First-principles data

With PBE+D3(BJ), we obtain for montroydite (HgO) [Pnma] a lowest optical-branch frequency at the BZ center (negative for an imaginary mode) of 35.39 cm^-1, a relative permittivity εr (electronic contribution, averaged over directions) of 6.156 and a n_avg (long-wavelength limit, mean over directions) of 2.481. In experiments on it, the refractive index is 2.37 (yellow).
With rigid-ion Morse (force field), we obtain for MgZnO2 [R-3m, No. 166] (+2.4% biaxial strain in the (0001) plane) a lowest optical-branch frequency at the BZ center (negative for an imaginary mode) of 177.0 cm^-1.
Calculations on β-Sn3N4 [P63/m, No. 176] with revPBE+D3(BJ) yield a lowest optical-branch frequency at the BZ center (negative for an imaginary mode) of -105.0 cm^-1.
With MACE-MPA-0 (machine-learned potential), we obtain for orthorhombic LaScO3 (+4.5% uniaxial strain along [100], other dimensions held) a lowest optical-branch frequency at the BZ center (negative for an imaginary mode) of 82.02 cm^-1.
With MACE-MPA-0 (machine-learned potential), we obtain for InBSb2 [R3m, No. 160] a lowest optical-branch frequency at the BZ center (negative for an imaginary mode) of 52.99 cm^-1.
With PET-OMat-S (machine-learned potential), we obtain for ThPt2Si2 [I4/mmm] a lowest optical-branch frequency at the BZ center (negative for an imaginary mode) of 51.54 cm^-1.
Calculations on Ag3CuPd2Sn2 [Amm2, No. 38] with PET-OMat-S (machine-learned potential) yield a lowest optical-branch frequency at the BZ center (negative for an imaginary mode) of 46.01 cm^-1.
Calculations on W3MoS7Se [P3m1, No. 156] with PBE+D3(BJ) yield a lowest optical-branch frequency at the BZ center (negative for an imaginary mode) of 19.70 cm^-1.
With PET-OMat-S (machine-learned potential), we obtain for MnCr2TiO6 [R3] a lowest optical-branch frequency at the BZ center (negative for an imaginary mode) of 149.5 cm^-1.
Calculations on WSeTe [P63mc] (+1.5% biaxial strain in the (0001) plane, other dimensions held) with PBE+D3(BJ) yield a lowest optical-branch frequency at the BZ center (negative for an imaginary mode) of 25.52 cm^-1.
Calculations on LaSi2TaO8 [I-4m2, No. 119] (at 5 GPa) with DFT-r2SCAN yield a lowest optical-branch frequency at the BZ center (negative for an imaginary mode) of 61.26 cm^-1.
Calculations on a free-standing 2D crystal of MoS2 (+4% biaxial strain in its plane) with MACE-MPA-0+D3(BJ) (machine-learned potential) yield a lowest optical-branch frequency at the BZ center (negative for an imaginary mode) of 236.5 cm^-1.
Calculations on orthorhombic BaTiO3 with DFT-PBEsol yield a lowest optical-branch frequency at the BZ center (negative for an imaginary mode) of -77.75 cm^-1, a relative permittivity εr (electronic contribution, averaged over directions) of 6.025 and a n_avg (long-wavelength limit, mean over directions) of 2.455. As measured, BaTiO3 (Amm2) has a refractive index of 2.395 (orthorhombic, at 589 nm, least principal value). As measured, BaTiO3 (tetragonal perovskite, P4mm) has an electronic permittivity of 5.3 (single crystal, ellipsometry).
With MACE-MPA-0 (machine-learned potential), we obtain for Y2Si3O9 [P63/mcm, No. 193] a lowest optical-branch frequency at the BZ center (negative for an imaginary mode) of 46.54 cm^-1.
Calculations on SiC2 [P-3m1] (+1% biaxial strain in the (0001) plane) with non-SCC DFTB (tight binding) yield a lowest optical-branch frequency at the BZ center (negative for an imaginary mode) of 225.1 cm^-1.
Calculations on Sr2NCl [R-3m] (-1% biaxial strain in the (0001) plane) with DFT-PBEsol yield a lowest optical-branch frequency at the BZ center (negative for an imaginary mode) of 110.4 cm^-1, a relative permittivity εr (electronic contribution, averaged over directions) of 4.846 and a n_avg (long-wavelength limit, mean over directions) of 2.201.
Calculations on AgSbV2O6 [R3, No. 146] with CHGNet 0.3.0 (machine-learned potential) yield a lowest optical-branch frequency at the BZ center (negative for an imaginary mode) of -177.4 cm^-1.
Calculations on tetragonal WSi2 [I4/mmm, No. 139] with DFT-r2SCAN yield a lowest optical-branch frequency at the BZ center (negative for an imaginary mode) of 264.2 cm^-1.
Calculations on MgGeN2 [R3m, No. 160] (+2% biaxial strain in the (0001) plane, other dimensions held) with PET-OMAD-S (machine-learned potential) yield a lowest optical-branch frequency at the BZ center (negative for an imaginary mode) of 155.9 cm^-1.
With PET-OMAD-S (machine-learned potential), we obtain for Al6N3PAs2 [Cm, No. 8] a lowest optical-branch frequency at the BZ center (negative for an imaginary mode) of 83.83 cm^-1.
Calculations on Sn9C [Cm] with PET-OMAD-S (machine-learned potential) yield a lowest optical-branch frequency at the BZ center (negative for an imaginary mode) of 27.65 cm^-1.
Calculations on HfZrSi2 [Pmm2] with PET-OMat-S (machine-learned potential) yield a lowest optical-branch frequency at the BZ center (negative for an imaginary mode) of -70.13 cm^-1.
Calculations on Ga2TeS [Fmmm, No. 69] with PET-MAD-S 1.6 (machine-learned potential) yield a lowest optical-branch frequency at the BZ center (negative for an imaginary mode) of -49.46 cm^-1.
With MACE-MPA-0+D3(BJ) (machine-learned potential), we obtain for LiBiHf2O6 [C2/m, No. 12] a lowest optical-branch frequency at the BZ center (negative for an imaginary mode) of -36.20 cm^-1.
Calculations on BiTeCl [P63mc, No. 186] with MACE-MPA-0+D3(BJ) (machine-learned potential) yield a lowest optical-branch frequency at the BZ center (negative for an imaginary mode) of 24.15 cm^-1.
With MACE-MPA-0 (machine-learned potential), we obtain for Ti3TaSi4 [Pmmm, No. 47] a lowest optical-branch frequency at the BZ center (negative for an imaginary mode) of 34.89 cm^-1.
With PET-OMAD-S (machine-learned potential), we obtain for Zr2Rh4AlBi [R-3m, No. 166] a lowest optical-branch frequency at the BZ center (negative for an imaginary mode) of 63.97 cm^-1.
With PET-MAD-S 1.6 (machine-learned potential), we obtain for NbSiC2 [R3m] a lowest optical-branch frequency at the BZ center (negative for an imaginary mode) of 175.9 cm^-1.
With DFT-r2SCAN, we obtain for a free-standing 2D crystal of Bi2Te3 (+1.5% biaxial strain in its plane) a lowest optical-branch frequency at the BZ center (negative for an imaginary mode) of 35.33 cm^-1.
With DFT (LDA), we obtain for ReSSe [R3m, No. 160] a lowest optical-branch frequency at the BZ center (negative for an imaginary mode) of 151.6 cm^-1.
With PET-OMAD-S+D3(BJ) (machine-learned potential), we obtain for monoclinic InSe [C2/m] (remark: doubtful: it relaxed to a cell whose proportions differ from the given one's by over 8%) a lowest optical-branch frequency at the BZ center (negative for an imaginary mode) of 43.05 cm^-1.
Calculations on Sc2InN3 [P-3m1, No. 164] (+2% biaxial strain in the (10-10) plane) with DFT-PBEsol yield a lowest optical-branch frequency at the BZ center (negative for an imaginary mode) of 68.25 cm^-1, a relative permittivity εr (electronic contribution, averaged over directions) of 9.844 and a n_avg (long-wavelength limit, mean over directions) of 3.138.